Calculated properties

| formula | space group | case | theory | remark | result | observed |
|---|---|---|---|---|---|---|
| Se1 Te1 V1 | - | 2D sheet, in-plane uniaxial ε = +3%, ⊥ shortest lattice translation, other dimensions kept constant | GGA-PBE | - | density of states within about 0.2 eV of the Fermi level 0.293 states/eV per atom; spin polarisation near the Fermi level -22.51 %; largest spin moment on one atom 0.883 μB | - |
| Cr2 Fe1 Se4 | C2/m, #12 | under biaxial strain of -3% in the (010) plane | DFT-LDA | - | density of states within about 0.2 eV of the Fermi level 0.889 states/eV per atom; energy relative to the unstrained cell 21.98 meV/atom; mean in-plane stress, positive in tension -7.871 GPa | - |
| AlB2-type scandium diboride | - | - | GGA-PBEsol | - | density of states within about 0.2 eV of the Fermi level 0.306 states/eV per atom; mean Fermi velocity 6.069 10⁵ m/s | - |
| Fe1 Nb1 O6 Pb2 | P4/mmm, #123 | - | DFT-LDA | - | density of states within about 0.2 eV of the Fermi level 0.327 states/eV per atom; spin polarisation near the Fermi level -48.40 %; largest spin moment on one atom 2.801 μB | PbFe0.5Nb0.5O3 (alloy, rhombohedral perovskite, R3): ordered moment = 2.55 μB (polycrystal, for Fe, 4.2 K, neutron diffraction) |
| Mo1 W4 | R-3m, #166 | - | SCAN | - | density of states within about 0.2 eV of the Fermi level 0.442 states/eV per atom | - |
| Fe1 Ni1 Pd1 Pt1 | Pmmm, #47 | - | GGA-PBEsol | - | density of states within about 0.2 eV of the Fermi level 0.891 states/eV per atom; mean Fermi velocity 3.153 10⁵ m/s; spin polarisation near the Fermi level -55.42 %; largest spin moment on one atom 3.188 μB | - |
| Al2 Li1 Na1 Se4 | P4/mmm, #123 | with the lattice vectors of NaLiSc2Se4 | GGA-PBE | - | density of states within about 0.2 eV of the Fermi level 0.443 states/eV per atom; shear modulus (Hill average) 24.16 GPa; Young's modulus (Hill average) 60.18 GPa; elastic constant C11 72.46 GPa; elastic constant C12 19.43 GPa; elastic constant C13 19.24 GPa | - |
| NbSe2 (niobium diselenide) | - | 2D sheet, isotropic in-plane strain of -2.4% | GGA-PBEsol | - | density of states within about 0.2 eV of the Fermi level 0.894 states/eV per atom; energy relative to the unstrained cell 15.99 meV/atom; mean in-plane stress, positive in tension -3.305 N/m | - |
| Fe2CoPt2 | I4mm | - | GGA-PBE | - | density of states within about 0.2 eV of the Fermi level 0.722 states/eV per atom; spin polarisation near the Fermi level -37.78 %; largest spin moment on one atom 2.782 μB | - |
| fcc iridium | - | - | GGA-PBE | - | density of states within about 0.2 eV of the Fermi level 0.958 states/eV per atom; mean Fermi velocity 7.620 10⁵ m/s; shear modulus (Hill average) 220.3 GPa; Young's modulus (Hill average) 546.0 GPa; elastic constant C11 583.1 GPa; elastic constant C12 231.9 GPa | shear modulus = 220.6 GPa, Young's modulus = 530 GPa (fcc, approximate), C11 = 600 GPa (single crystal, 294 K), C12 = 242 GPa (single crystal, 300 K) |
| Fe2 Ni1 Pt1 | Pmmm, #47 | under biaxial strain of +1.6% in the (010) plane | WC | - | density of states within about 0.2 eV of the Fermi level 0.648 states/eV per atom; mean Fermi velocity 3.879 10⁵ m/s; spin polarisation near the Fermi level -46.36 %; largest spin moment on one atom 2.681 μB | - |
| C3 Hf2 W2 | R-3m, #166 | [0001] axis strained by +1.5%, remaining dimensions unchanged | GGA-PBE | - | density of states within about 0.2 eV of the Fermi level 0.487 states/eV per atom; energy relative to the unstrained cell 3.196 meV/atom; uniaxial stress, positive in tension 5.212 GPa | - |
| L12 FeNi3 | Pm-3m, #221 | - | GGA-PBE | - | density of states within about 0.2 eV of the Fermi level 0.747 states/eV per atom; spin polarisation near the Fermi level -58.26 %; largest spin moment on one atom 2.883 μB | ordered moment = 2.97 μB (Cu3Au type (L1_2), for Fe, 298 K, neutron diffraction and magnetization) |
| Ge1 Pd6 Si2 | P-6, #174 | - | rev-vdW-DF2 | - | density of states within about 0.2 eV of the Fermi level 0.221 states/eV per atom | - |
| BaPd2P2 | P4/mmm | at 0.5 GPa | DFT-LDA | - | density of states within about 0.2 eV of the Fermi level 0.340 states/eV per atom | - |
| N2 Nb1 V1 | P4/mmm, #123 | - | GGA-PBE | - | density of states within about 0.2 eV of the Fermi level 0.719 states/eV per atom; mean Fermi velocity 4.478 10⁵ m/s; spin polarisation near the Fermi level 28.40 %; largest spin moment on one atom 0.873 μB | - |
| Ge1 Ir1 Ru1 Si1 | P4mm, #99 | under biaxial strain of +1% in the (001) plane | GGA-PBE | - | density of states within about 0.2 eV of the Fermi level 0.580 states/eV per atom; mean Fermi velocity 4.140 10⁵ m/s; energy relative to the unstrained cell 2.967 meV/atom; mean in-plane stress, positive in tension 2.746 GPa | - |
| C1 In2 N1 Zr4 | P-3m1, #164 | - | r2SCAN meta-GGA | - | density of states within about 0.2 eV of the Fermi level 0.339 states/eV per atom | - |
| Cu1 W1 | P4/mmm, #123 | - | GGA-PBE | - | density of states within about 0.2 eV of the Fermi level 0.794 states/eV per atom; mean Fermi velocity 4.835 10⁵ m/s | - |
| TaIrCo2 | P4/mmm | - | DFT-LDA | - | density of states within about 0.2 eV of the Fermi level 0.818 states/eV per atom; mean Fermi velocity 3.179 10⁵ m/s | - |
| Zr2NiAuIn | Cmmm | +2.4% shear strain between [001] and [010] | revPBE | - | density of states within about 0.2 eV of the Fermi level 0.627 states/eV per atom; energy relative to the unstrained cell 2.240 meV/atom; shear stress 1.567 GPa | - |
| CoRhAl | P3m1 | - | LAK | - | density of states within about 0.2 eV of the Fermi level 0.496 states/eV per atom; mean Fermi velocity 4.329 10⁵ m/s; spin polarisation near the Fermi level -15.53 %; largest spin moment on one atom 1.854 μB | - |
| Mn1 Mo3 P4 | P-6m2, #187 | - | revPBE | - | density of states within about 0.2 eV of the Fermi level 0.488 states/eV per atom; spin polarisation near the Fermi level 4.41 %; largest spin moment on one atom 0.723 μB | - |
| Co1 Cu2 Ni1 | Fm-3m, #225 | 6 GPa | DFT-LDA | - | density of states within about 0.2 eV of the Fermi level 1.328 states/eV per atom; spin polarisation near the Fermi level -82.97 %; largest spin moment on one atom 1.295 μB | - |
| SnMoSe4 | - | sheet | GGA-PBEsol | - | density of states within about 0.2 eV of the Fermi level 0.357 states/eV per atom | - |
| Fe2 Mn1 Pd1 | P3m1, #156 | biaxially strained by +2% in the (0001) plane, cell otherwise fixed | GGA-PBEsol | not the ground state; doubtful | density of states within about 0.2 eV of the Fermi level 1.319 states/eV per atom; mean Fermi velocity 2.373 10⁵ m/s; spin polarisation near the Fermi level -18.84 %; largest spin moment on one atom 2.487 μB; energy relative to the unstrained cell 19.46 meV/atom; mean in-plane stress, positive in tension 9.906 GPa | - |
| Nb3 Ta1 W4 | Cmmm, #65 | - | r2SCAN meta-GGA | - | density of states within about 0.2 eV of the Fermi level 0.675 states/eV per atom | - |
| Al3 Co1 Ni1 Ru1 | P4mm, #99 | - | GGA-PBEsol | - | density of states within about 0.2 eV of the Fermi level 0.414 states/eV per atom | - |
| PdSn4 | Ccce | -0.5% uniaxial strain along [001] | GGA-PBE | - | density of states within about 0.2 eV of the Fermi level 0.356 states/eV per atom; energy relative to the unstrained cell 0.218 meV/atom; uniaxial stress, positive in tension -0.265 GPa | - |
| Ir2 O6 Pb1 Sr1 | P-6m2, #187 | - | r2SCAN meta-GGA | - | density of states within about 0.2 eV of the Fermi level 0.460 states/eV per atom | - |
| Sb1 Ta3 | Pm-3n, #223 | - | GGA-PBEsol | - | density of states within about 0.2 eV of the Fermi level 0.346 states/eV per atom | - |
| C5 Si4 Ta1 | P3m1, #156 | under biaxial strain of +1.5% in the (0001) plane | r²SCAN+rVV10 | - | density of states within about 0.2 eV of the Fermi level 0.233 states/eV per atom | - |